Simulation summary

Formula	Space group	Case	Functional	Remark	V/N [Å^3/atom]	measured
MoIrCu4	F-43m	-	PET-OMAD-S (machine-learned potential)	-	12	-
NaHS	Cmme	-	rev-vdW-DF2	doubtful: it relaxed to a cell whose proportions differ from the given one's by over 8%	19	-
ordered In₀.₇₅Ga₀.₂₅Se	R3m	-1% biaxial strain in the (0001) plane	PET-MAD-S 1.6+D3(BJ) (machine-learned potential)	-	28	-
Ir2Rh3Ag	P3m1	-	r²SCAN	-	15	-
Ni₂B₃	P6₃/mmc	-	r²SCAN+rVV10	-	8	-
BaRh₃Sn₂	P6/mmm	-3% biaxial strain in the (11-20) plane	GGA-PBEsol	-	20	-
V₄O₉	Pnma	+1.5% uniaxial strain along [010]	HSE	-	12	unstrained V4O9 (Pnma): volume 11.76 Å³/atom (diffraction)
MgHg₂S₃	Cm	Imm2 order	DFT-LDA	-	24	-
Zr₂Hf₂S₇Se	Cm	-	GGA-PBEsol	-	23	-
Ir3CuAl4	I4/mmm	I4/mmm order with 50% unlike pairs	r²SCAN	-	13	-
NbFeIrNi	Pmmm	spins parallel	r²SCAN	-	13	-
C6H10S6	C2	at 6 GPa	rVV10	-	10	-
NbZrGe₂O₈	P-42m	-	r²SCAN	-	11	-
UNi₂B₂C	I4/mmm	-	PET-OMat-S (machine-learned potential)	-	11	-
CsAlTe₂	C2/c	-	SCAN	-	41	-
Fe₂Co₃Al	C2/m	-	HSE	-	12	-
Al₂Ga₂Sb₃As	P3m1	-	r²SCAN	-	28	-
Ni₂SiO₄	Fd-3m	-	GGA-PBEsol	-	9	volume 9.30 Å³/atom (296 K, diffraction)
LaRuPbSi	P2₁/m	+1% uniaxial strain along [010]	PET-OMat-S (machine-learned potential)	-	23	-
FePt₆Ni	P4/mmm	+4.5% biaxial strain in the (001) plane	MACE-MPA-0 (machine-learned potential)	-	15	-
Ta2Co2Al	P4/mbm	+3% biaxial strain in the (001) plane	DFT-LDA	-	14	-
MgSc₂ZrO₆	R3	-	GGA-PBEsol	-	12	-
Mg₃Pb₄S₃Se₄	R3m	-	r²SCAN	-	24	-
IrAl₈	I4/mmm	at 20 GPa	HSE	-	13	-